DFT results

formula; space group; case; functional; remark; result; experiment
B2 NiAl; -; (110) facet, 4.0 Å thick film; DFT (PBEsol); -; "average nearest-neighbor distance 2.450 Å; distance between the top and bottom atomic planes of the slab 2.140 Å; shortest interatomic distance d_min 2.450 Å"; -
Cd3SSeTe; Imm2; (100) surface, 8.9 Å film; PBEsol+D3(BJ); -; electron affinity (EA) 4.3 eV; -
MgGeO3; C2/m; -; DFT (PBEsol); -; K0 145 GPa; MgGeO3 (ilmenite, R-3): bulk modulus 187 GPa (powder, isothermal, K' assumed 4, cubic anvil press XRD)
GaAl3O6; R3; -; HSE06 hybrid DFT; -; "calculated widest DOS gap near the Fermi level EF 6.719 eV; calculated ε(lowest unoccupied) − ε(highest occupied) 6.719 eV"; GaAl3O6 (alloy, R-3c): band gap 7.88 eV (film, XPS energy-loss onset)
LaTaN2O; Fmmm; -; DFT (PBEsol); -; "cell length a 7.855 Å; b-axis lattice constant 7.974 Å; cell parameter along the c axis 8.252 Å"; -
IrAgTe4; P21/c; (010) facet, 13.2 Å thick film; DFT (PBEsol); -; average DOS within approximately ±0.2 eV of the Fermi level 0.352 states/eV per atom; -
MnFe2Ni3; P2/m; -; MEAM (force field); -; cell volume per atom 12 A^3/atom; -
CoNiSi4; R-3m; (11-20) facet, 5.7 Å thick film; DFT-LDA; doubtful; average DOS within approximately ±0.2 eV of the Fermi level 0.562 states/eV per atom; -